rock-salt TiN, -0.8% uniaxial strain along [001] by DFT (PBE) => volume 10 Å³ per atom; vs expt.: unstrained TiN (Fm-3m): volume 9.49 Å³/atom (diffraction)
cubic Au1 Li1 Sn1 Zn1 [No. 216], at 4.5 GPa by DFT-LDA => volume 16 Å³ per atom
Bi4SbO4I [C2/m] by MACE-MPA-0 (machine-learned potential) => volume 21 Å³ per atom
Pb2GaTaN4 [P4mm] by MACE-MPA-0+D3(BJ) (machine-learned potential) => volume 15 Å³ per atom
layered perovskite Sr2TiO4 by PET-OMat-S (machine-learned potential) => volume 14 Å³ per atom; vs expt.: volume 13.58 Å³/atom (diffraction)
rhombohedral ordered Ge0.2Si0.8 [No. 166], -0.75% uniaxial strain along [1-100] by DFT (PBE) => volume 21 Å³ per atom
cubic Al1 F6 K2 Na1 [No. 225] by DFT (r2SCAN) => volume 13 Å³ per atom; vs expt.: volume 13.36 Å³/atom (diffraction)
rhombohedral Hf1 Mo3 W1 Zr1 [No. 160], +1.5% biaxial strain in the (0001) plane by PET-OMat-S (machine-learned potential) => volume 19 Å³ per atom
rhombohedral In2 P1 Te1 [No. 166] by DFT (r2SCAN) => volume 25 Å³ per atom
rhombohedral C1 Si1 [No. 160] by GFN1-xTB (tight binding) => volume 16 Å³ per atom; vs expt.: C1 Si1 (P3m1): volume 10.34 Å³/atom (diffraction)
trigonal C1 Nb1 Ti1 [No. 156] by DFT (PBE) => volume 14 Å³ per atom
cubic Bi1 Cs2 F6 Hg1 [No. 225], at 1 GPa by DFT (PBEsol) => volume 21 Å³ per atom
orthorhombic Ge1 Hf2 O8 Si1 [No. 65] by MACE-MPA-0 (machine-learned potential) => volume 11 Å³ per atom
trigonal ordered Ga0.5Al0.5P [No. 156], at 2 GPa by SevenNet-l3i5+D3(BJ) (machine-learned potential) => volume 20 Å³ per atom
L12 AuCu3 [Pm-3m], +2% uniaxial strain along [001] by CHGNet 0.3.0 (machine-learned potential) => volume 13 Å³ per atom; vs expt.: unstrained AuCu3 (Pm-3m): volume 13.08 Å³/atom (diffraction)
tetragonal CrB [I41/amd], -1% uniaxial strain along [100] by DFT (PBEsol) => volume 8 Å³ per atom; vs expt.: unstrained CrB (Cmcm): volume 8.55 Å³/atom (diffraction)
3R-TaS2, started as R3m (form 1) by PBE+D3(BJ) => volume 19 Å³ per atom; vs expt.: TaS2 (Fmm2): volume 35.06 Å³/atom (diffraction)
rhombohedral Bi2 Sb2 Se3 Te3 [No. 160], +2% biaxial strain in the (0001) plane by MACE-MPA-0+D3(BJ) (machine-learned potential) => volume 31 Å³ per atom
rhombohedral LaAlO3 [No. 167] by SevenNet-l3i5 (machine-learned potential) => volume 11 Å³ per atom; vs expt.: volume 11.05 Å³/atom (diffraction)
cubic Cd3 Sb2 [No. 224] by DFT-LDA => volume 30 Å³ per atom
rhombohedral Al1 Fe1 La2 O6 [No. 148] by DFT (PBEsol) => volume 11 Å³ per atom
TiO2 [I4/m] by SevenNet-0 (machine-learned potential) => volume 12 Å³ per atom; vs expt.: TiO2 (P42/mnm): volume 10.39 Å³/atom (diffraction)
trigonal C4 Pb1 Si7 [No. 156] by rev-vdW-DF2 => volume 14 Å³ per atom
Cs2CdPbCl6 [Fm-3m] by PET-MAD-S 1.6 (machine-learned potential) => volume 33 Å³ per atom